1. Cs2SrPb2Se4 in C2/m: optPBE-vdW volume 38 Å³ per atom
2. MnTi7Ge4 in C2/m: DFT (r2SCAN) density of states within about 0.4 eV of the Fermi level 0.692 states/eV per atom
3. Ga2STe2 in Imm2: HISS calculated band gap 2.7 eV
4. HgPAs in R3m: hybrid DFT (HSE06) calculated smallest direct gap 1.520 eV
5. Ta2O5 in C2/m, +2% biaxial strain in the (100) plane, other dimensions held: hybrid DFT (HSE06) calculated smallest direct gap 4.255 eV [measured: unstrained Ta2O5 (Amm2): band gap 4.0 eV (powder, diffuse reflectance)]
6. BiAg2AsO6 in C2: SevenNet-0 (machine-learned potential) (remark: doubtful: the cell and its end members may not have kept one structure) energy of mixing from AgAsO3 and AgBiO3 in the C2/m structure 19.07 meV/atom
7. CuMgBa in P4/nmm, on the lattice of BaMgAu: DFT (LDA) density of states within about 0.2 eV of the Fermi level 0.794 states/eV per atom
8. SnAuIn in F-43m, on the lattice of InNiSn: r²SCAN+rVV10 density of states within about 0.2 eV of the Fermi level 0.228 states/eV per atom, mean Fermi velocity 11.87 10⁵ m/s
9. ZnCdSe2 in P-4m2, +1% biaxial strain in the (001) plane: r²SCAN0 calculated smallest direct gap 2.760 eV [measured: unstrained ZnCdSe2 (alloy, F-43m): band gap 2.1 eV (experimental value quoted from Adachi's 2009 compilation)]
10. SrBa in Fd-3m: DFT (r2SCAN) density of states within about 0.2 eV of the Fermi level 1.519 states/eV per atom, mean Fermi velocity 2.388 10⁵ m/s, resistivity times mean free path, ρλ (mean over directions) 47.34 10⁻¹⁶ Ω m²
11. CuAu-type InCuSe2: DFT (LDA) energy relative to the I-42d structure 2.87 meV/atom
12. Cu2YbSi2 in I4/mmm: DFT (r2SCAN) formation energy -0.5 eV per atom
13. Sr2ZrPbO6 in Pm: SevenNet-0 (machine-learned potential) (remark: without LO-TO splitting) highest zone-center phonon frequency 710 cm⁻¹
14. InZrAg in P63/mmc: TM density of states within about 0.2 eV of the Fermi level 0.752 states/eV per atom
15. Ga2Al2SbAs3 in Pmm2: DFT (PBEsol) (remark: without LO-TO splitting) highest zone-center phonon frequency 368 cm⁻¹
16. Al4BAs3Sb2 in Cm: DFT (PBEsol) shear modulus (Hill average) 41.07 GPa, Young's modulus (Hill average) 103.4 GPa, Poisson's ratio (Hill average) 0.259, Vickers hardness (empirical estimate) 6.201 GPa, longitudinal speed of sound in a polycrystal 5.453 km/s